DFT results

## PtZnO3 in R-3
r²SCAN results
volume per atom: 11 Å³/atom

## WTi3Ge4Sb4 in P4mm
r²SCAN results
volume per atom: 19 Å³/atom

## Al5Mg3BiTe9 in P1
r2SCAN+rVV10 results
volume per atom: 32 Å³/atom

## Cd2HgK2Te4 in Ibam
r²SCAN results
volume per atom: 36 Å³/atom

## Ga4Si3P3N13 in P-43n
r²SCAN results
volume per atom: 11 Å³/atom

## La2SnO2S3 in Pnma
r2SCAN+rVV10 results
volume per atom: 20 Å³/atom

## YTlSe2 in I4/mcm
HSE06+D3 results
volume per atom: 27 Å³/atom

## L12 LaSn3 in Pm-3m
r²SCAN results
volume per atom: 28 Å³/atom
expt.: volume = 27.17 Å³/atom (diffraction)

## IrNiSi4 in I41/amd
r²SCAN results
volume per atom: 14 Å³/atom

## Nb3C2Se2 in P63mc
r2SCAN+rVV10 results
volume per atom: 15 Å³/atom

## Bi2Na3O6 in P2
r²SCAN results
volume per atom: 15 Å³/atom

## Sn3K2O7 in Pnma
r²SCAN results
volume per atom: 14 Å³/atom

## Ga9Ir3Dy2 in Cmcm
r²SCAN results
volume per atom: 16 Å³/atom

## Zr12CsGe12Sb8Te4 in Cmmm
r2SCAN+rVV10 results
volume per atom: 23 Å³/atom

## Sc3BaS4 in R-3m
r²SCAN results
volume per atom: 20 Å³/atom

## Fe2CoGa in F-43m
r²SCAN results
volume per atom: 12 Å³/atom
expt.: Fe2CoGa (Fm-3m): volume = 11.99 Å³/atom (diffraction)

## LiGaSi2N4 in I-4
HSE results
volume per atom: 10 Å³/atom

## Y6Hf5N9 in R-3m
r²SCAN results
volume per atom: 15 Å³/atom

## thortveitite-type Lu2Si2O7
r²SCAN results
volume per atom: 13 Å³/atom
expt.: volume = 12.51 Å³/atom (293 K, diffraction)

## Al2AsSCl in Pmm2
r2SCAN+rVV10 results
volume per atom: 26 Å³/atom

## Ag2MoO4 in Fddd
r²SCAN results
volume per atom: 15 Å³/atom
expt.: Ag2MoO4 (Fd-3m): volume = 14.45 Å³/atom (298 K, diffraction)

## NbTeBr in C2/m
r2SCAN+D4 results
volume per atom: 27 Å³/atom

## Al2Cu2Si5Se6S4 in C2
r2SCAN+rVV10 results
volume per atom: 23 Å³/atom

## SnGa6ZnCu16B8S32 in P-4
r2SCANh results
volume per atom: 16 Å³/atom

## Ni7Co2 in P-31m
r²SCAN results
volume per atom: 11 Å³/atom

## Au3Cu4PbO12 in Im-3
HSE results
volume per atom: 10 Å³/atom

## LuSiBO5 in P21/c
r²SCAN results
volume per atom: 10 Å³/atom

## Ba4C7 in I-42d
r2SCAN+rVV10 results
volume per atom: 21 Å³/atom

## Ti2Na2O5 in C2/m
HSE results
volume per atom: 15 Å³/atom

## In2CaSe4 in Cccm
HSE06+D3 results
volume per atom: 26 Å³/atom

## Ga4CuAs3S2 in I-4m2
r²SCAN results
volume per atom: 21 Å³/atom

## TiV2C2 in P-3m1
r²SCAN results
volume per atom: 11 Å³/atom